Calculated properties

Within r²SCAN, coesite (silicon(IV) oxide) (remark: without LO-TO splitting) is found to have a highest optical phonon frequency at Γ of 1226 cm⁻¹. As measured, SiO2 (P42/mnm) has a highest zone-centre phonon of 966.2 cm⁻¹ (Raman). Cs2NaMnF6 (I4/mmm, no. 139) was studied in r2SCAN+U (remark: without LO-TO splitting), where its highest optical phonon frequency at Γ equals 526 cm⁻¹. Within r²SCAN, Na2Cu2TeO6 (C2/m, no. 12) (remark: without LO-TO splitting) is found to have a highest optical phonon frequency at Γ of 687 cm⁻¹. Within r2SCAN+U, MgMnF6 (R-3, no. 148) (remark: without LO-TO splitting) is found to have a highest optical phonon frequency at Γ of 649 cm⁻¹. Within r2SCAN+U, Rb3Co(NO3)Cl4 (Pnma, no. 62) (remark: without LO-TO splitting) is found to have a highest optical phonon frequency at Γ of 1420 cm⁻¹. Within r2SCAN+rVV10, GeSbF5 (P1) (remark: without LO-TO splitting) is found to have a highest optical phonon frequency at Γ of 589 cm⁻¹. Within r²SCAN, Sr4RhTaO8 (Cmmm, no. 65) (remark: without LO-TO splitting) is found to have a highest optical phonon frequency at Γ of 887 cm⁻¹. Within r2SCAN+U, MnSnGeO6 (P42nm) (remark: without LO-TO splitting) is found to have a highest optical phonon frequency at Γ of 811 cm⁻¹.